formula	space group	theory	volume [Å³ per atom]	observed
Cu2NiO3	Pmmn	r2SCAN+U	9.8	-
AgTeO3	P21/m	r²SCAN	13.8	-
ErBi2O4I	P4/mmm	r2SCAN+rVV10	17.9	volume = 18.07 Å³/atom (diffraction)
Sc2Fe3Al	P63/mmc	r²SCAN	15.2	-
Cs2ThTe3	C2/m	HSE06	46.1	-
NbO(AsO4)	Cc	r²SCAN	13.7	-
Mn5Ge	Cmmm	r²SCAN	14.8	-
Hf2Pd3Hg	P4mm	r²SCAN	17.6	-
NaErMo2O8	I-4	r2SCANh	12.3	-
CuZn2F5	Cmcm	r2SCAN0	12.1	-
Sc3In2Te6	C2/m	r2SCAN+rVV10	30.8	-
Na3LiTh2S6	C2/m	HSE06	23.8	-